With r2SCAN+U, we obtain for the strontium cadmium vanadium oxide Sr₃CdV₁₂O₃₂ (space group C2/m) (remark: the magnetic order is undecided) a largest atomic moment of 0.77 μB, a magnetisation of 0.07 T and a lead of parallel spins over the best other order of 0.0 meV per magnetic atom.
Calculations on CrGeO₄ (space group I4₁md) with r2SCAN+U yield a largest atomic moment of 1.84 μB, a magnetisation of 0.41 T, a size of the spin polarisation at Fermi level of 100 % and a lead of parallel spins over the best other order of 30 meV per magnetic atom.
With r2SCAN+U, we obtain for Sr₁₆Mn₇HfMo₈O₄₈ (space group P1̄) (remark: the magnetic order is undecided) a largest atomic moment of 4.17 μB, a magnetisation of 0.03 T and a lead of parallel spins over the best other order of -15 meV per magnetic atom.
Calculations on Ce₄Te₃S₄ (space group C2/m) with r2SCAN+rVV10 (remark: the magnetic order is undecided) yield a largest atomic moment of 1.00 μB, a magnetisation of 0.00 T and a lead of parallel spins over the best other order of -1 meV per magnetic atom.
Calculations on the tantalum vanadium iodide TaVI₆ (space group R3) with DFT (r2SCAN) (remark: the magnetic order is undecided) yield a largest atomic moment of 2.63 μB, a magnetisation of 0.15 T and a lead of parallel spins over the best other order of 1 meV per magnetic atom.
With r2SCAN+U, we obtain for the strontium lutetium tungsten oxide SrLu₇W₈O₃₂ (space group P1) (remark: the magnetic order is undecided) a largest atomic moment of 0.41 μB and a magnetisation of 0.02 T.
With r2SCANh, we obtain for Ag₄Ir₃W(SO₄)₈ (space group P1̄) (remark: the magnetic order is undecided) a largest atomic moment of 1.46 μB and a magnetisation of 0.06 T.
With DFT (r2SCAN), we obtain for Sc₃NiSn₂ intermetallic (space group Pnma) (remark: the magnetic order is undecided) a largest atomic moment of 0.17 μB, a magnetisation of 0.06 T, a size of the spin polarisation at Fermi level of 5 % and a lead of parallel spins over the best other order of 1 meV per magnetic atom.
Calculations on the lanthanum tin carbide La₅Sn₃C (space group P6₃/mcm) with DFT (r2SCAN) yield a largest atomic moment of 0.08 μB, a magnetisation of 0.04 T and a size of the spin polarisation at Fermi level of 50 %.
With DFT (PBEsol), we obtain for Mn₂SiS₄ (space group Pnma) a largest atomic moment of 4.03 μB, a magnetisation of 0.00 T and a lead of parallel spins over the best other order of -172 meV per magnetic atom.
With r2SCAN+D4, we obtain for TbHg₂ intermetallic (space group P6/mmm) (remark: 4f moments left out; the magnetic order is undecided) a largest atomic moment of 0.12 μB, a magnetisation of 0.04 T and a size of the spin polarisation at Fermi level of 23 %.
With DFT (r2SCAN), we obtain for Th2Zn17-type Y₂Fe₁₇ a largest atomic moment of 2.91 μB, a magnetisation of 1.92 T, a size of the spin polarisation at Fermi level of 47 % and a lead of parallel spins over the best other order of 189 meV per magnetic atom. In experiments on it, the ordered moment is 1.87 μB (for Fe, 10 K, neutron powder diffraction) and the saturation moment per atom is 1.737 μB (10 K, neutron powder diffraction).